C5H10N2O8Zn (P-1): calculated and measured properties

Volume
- expt.: 9.56 Å³/atom (293 K, diffraction)
- calculated, r2SCAN+rVV10: 9.21 Å³/atom